Simulation summary

A P substitutional on Se in 1T-TaSe2 (12.5% P doping, -3% biaxial strain in the (0001) plane) was studied in rev-vdW-DF2, where its DOS within ~0.4 eV of EF equals 0.441 states/eV per atom. Within PET-OMat-S+D3(BJ) (machine-learned potential), a neutral Ga vacancy in InGaSe2 (R3m) (28-atom cell, from the pure elements) is found to have a formation energy of 1.6 eV. Within r2SCAN, a neutral W vacancy (next to 2 Mo, 2 Ta and 4 W) in TaW5Mo2 (Pm) (supercell of 32 atoms) is found to have a mean radial shift ⟨Δr⟩ of the defect's first neighbours (negative if inward) of -0.031 Å and a maximum host-atom displacement Δr_max of 0.091 Å. Within SCAN, a (110) slab of MgLu2Ga (Fm-3m) (film 10.0 angstroms in thickness) (remark: doubtful: it includes the strain energy of another functional's geometry) is found to have a γ_surf of 1.1 J/m². Pb substituting for As (next to 6 Te) in As2Te3 (C2/m) (1 in 12) was studied in PBE+D3(BJ), where its a-axis lattice constant equals 14.15 Å, its cell length b equals 4.047 Å, its cell length c equals 9.853 Å, its ⟨dNN⟩ (dopant site, 6-fold coordination) equals 3.109 Å and its relative change in mean atomic volume equals 1.441 %. Within LDA, a neutral N-on-Si antisite in beta-Si3N4 (P63/m) (28-atom cell) (remark: doubtful) is found to have a total spin magnetic moment of the cell of 0.185 μB and a maximum local spin moment of 0.058 μB. Ti2CN (C2/m) was studied in r2SCAN, where its DOS within ~0.2 eV of EF equals 0.308 states/eV per atom. A two-dimensional crystal of HfTe2 (P-3m1) (layer count 4) was studied in PBEsol, where its DOS within ~0.2 eV of EF equals 0.248 states/eV per atom. The (001) surface of monoclinic ZrO2 (P21/c) (5.3 Å film) was studied in PBEsol (remark: doubtful: it includes the strain energy of another functional's geometry), where its γ_surf equals 1.3 J/m². In experiments on ZrO2 (monoclinic, P21/c), the mean surface energy is 2.9 J/m² (surface enthalpy, hydrated surface, averaged over facets, calorimetry on nanoparticles). A (111) slab of CrAu3 (Pm-3m) (film 9.3 angstroms in thickness) was studied in LDA, where its net magnetization equals 1.1 μB/atom. Within PBEsol, a neutral Co vacancy (next to 6 Co, 2 Ge and 5 Si) in ordered CoGe0.25Si0.75 (R3) (32-atom supercell, elemental reference states) (remark: doubtful: it includes the strain energy of another functional's geometry) is found to have a formation energy of 1.2 eV. A (110) slab of NaIn (Pm-3m) (film 16.1 angstroms in thickness) was studied in PET-OMAD-S (machine-learned potential), where its γ_surf equals 0.1 J/m². Within PBEsol, ordered Sc0.5In0.5N (P2/m) is found to have an electron effective mass m* of 0.42 m0. NbW2ReS8 (Pmm2) was studied in r²SCAN+D3(BJ), where its a-axis lattice constant equals 3.236 Å, its cell length b equals 11.99 Å, its cell length c equals 5.554 Å, its density equals 6.960 g/cm³, its mean distance to the closest neighbouring atom equals 2.401 Å and its average nearest-neighbor distance around W (CN = 6) equals 2.411 Å. A (11-20) slab of AlBAs2 (R3m) (film 13.0 angstroms in thickness) was studied in PBEsol+D3(BJ), where its valence band maximum below the vacuum level equals 4.7 eV. A (0001) slab of hcp Rh (P63/mmc) (film 13.2 angstroms in thickness) was studied in PBEsol, where its work function equals 5.4 eV. Measurements on Rh (phase not stated) find a work function of 4.8 eV (value at 0 K, vacuum thermionic emission). Within BLYP, a (110) slab of Co2CrSi (Fm-3m) (film 6.0 angstroms in thickness) is found to have a work function of 4.1 eV. Within rev-vdW-DF2, a two-dimensional crystal of tetragonal SnO (layer count 2) is found to have an E_vac − E_CBM of 3.6 eV. Experiment gives SnO (P4/nmm) an electron affinity of 3.8 eV (printed film about 4 nm thick, UPS). Within rev-vdW-DF2, a sheet of C (R-3m) (2 layers) is found to have an energy of cleavage of 0.4 J/m². A (11-20) slab of ordered Hf0.75Zr0.25 (P-6m2) (film 6.4 angstroms in thickness) was studied in PET-OMat-S (machine-learned potential), where its γ_surf equals 1.8 J/m². Within PBEsol, the (11-20) surface of Mg4TeSe3 (R3m) (10.8 Å film) is found to have a calculated min. direct gap of 2.165 eV. Within PBEsol, a (010) slab of Ge2NPO (Cc) (film 9.3 angstroms in thickness) is found to have a valence band maximum below the vacuum level of 5.7 eV. Within LDA, LuN (Fm-3m) is found to have a calculated band gap of 0.0 eV. Experimentally, it has a band gap of 1.55 eV (rock-salt). A two-dimensional crystal of ZrSSe (C2/m) (layer count 2) was studied in rev-vdW-DF2, where its energy of cleavage equals 0.3 J/m². A (001) slab of B20 CoSi (P213) (film 6.6 angstroms in thickness) was studied in PBEsol, where its work function equals 4.6 eV. In the lab, CoSi (P213) shows a work function of 4.87 eV (polycrystal). Within SevenNet-0 (machine-learned potential), neutral interstitial Ti in TiSb2 (I4/mcm) (Ti-rich limit, 24-atom supercell) is found to have a formation energy of 1.3 eV. A (100) slab of TaNbCTe (Imm2) (film 9.6 angstroms in thickness) was studied in PET-MAD-S 1.6 (machine-learned potential), where its γ_surf equals 1.0 J/m². Within LDA, a Zn substitutional on Ga (site 1 of 6) in ordered Ga0.75Al0.25N (Cm) (x_Zn = 16.7%) is found to have a calculated widest gap in the density of states around EF of 1.958 eV and a calculated energy gap between occupied and unoccupied states of 0.000 eV. Experimentally, Ga0.75Al0.25N (alloy, P63mc) has a band gap of 3.95 eV (film, 106 nm, 300 K, spectroscopic ellipsometry). WMoS2Te2 (Pm) was studied in PBE+D3(BJ), where its ΔEf equals -0.5 eV/atom. A (0001) slab of rh-In2O3 (film 7.4 angstroms in thickness) was studied in RPBE (remark: doubtful: it includes the strain energy of another functional's geometry), where its γ_surf equals 1.0 J/m². beta-MgCl2 (P-3m1) ((0001) biaxial strain, ε∥ = +1%) was studied in r²SCAN+D3(BJ), where its calculated widest gap in the density of states around EF equals 6.040 eV and its calculated energy gap between occupied and unoccupied states equals 6.040 eV. Measurements on unstrained MgCl2 (R-3m) find a band gap of 9.2 eV. Within HSE06, Ir substituting for Ru in Ba2LaRuO6 (R-3) (14.3% Ir) (remark: doubtful) is found to have a total spin magnetic moment of the cell of 16 μB and a maximum local spin moment of 2.191 μB.